First-principles data

Q: What does DFT (PBEsol) give for the (100) face of VCr3B8 (space group Pm, monoclinic) (no spin)?
A: The γ_surf is 3.38 J/m^2.

Q: What does r2SCAN meta-GGA give for the (001) face of RhGa6 (space group Ccce, orthorhombic)?
A: The work function is 4.54 eV.

Q: What does r2SCAN meta-GGA give for the (211) face of LaAcAl2O6 (space group Fm-3m, cubic)?
A: The γ_surf is 1.55 J/m^2.

Q: What does r2SCAN, static, by perturbation theory give for Be(OH)2 (space group P2_12_12_1, orthorhombic)?
A: The static Kurtz–Perry effective NLO coefficient d_KP is 0.02 pm/V and the maximum static SHG coefficient for parallel polarizations is 0.02 pm/V.

Task: estimate the r2SCAN, for one domain at 0 K result for CaMgZn2O4 (space group Cmc2_1, orthorhombic).
Answer: magnitude of the longitudinal piezoelectric coefficient d_33 along c 25.5 pC/N

Experiment gives RbOs2O6 (Fd-3m) a volume of 14.37 Å³/atom (300 K, diffraction).
Q: What does DFT (PBEsol) give for RbOs2O6 (space group Fd-3m)?
A: The volume is 14.3 Å^3/atom.

Task: estimate the r2SCANh result for NdTiTaO6 (space group P312, trigonal).
Answer: volume 13.1 Å^3/atom

Task: estimate the DFT (PBEsol) result for NaSc2ZrO2N2 (space group R-3m).
Answer: volume 11.5 Å^3/atom

Q: What does r2SCAN meta-GGA give for the (110) face of chalcopyrite CuBTe2?
A: The γ_surf is 0.34 J/m^2.

Q: What does r2SCAN meta-GGA give for KIn3Se3 (space group Pnnm, orthorhombic)?
A: The theoretical Kane energy parameter of the lowest vertical band-to-band transition is 0.50 eV.

Task: estimate the r2SCAN+rVV10 result for K5Re(CN)6 (space group C2/m, monoclinic).
Answer: theoretical direct gap E_g^dir 3.63 eV

Task: estimate the r2SCAN+D4 result for Li6BiTe2 (space group P-3m1).
Answer: K_0 26 GPa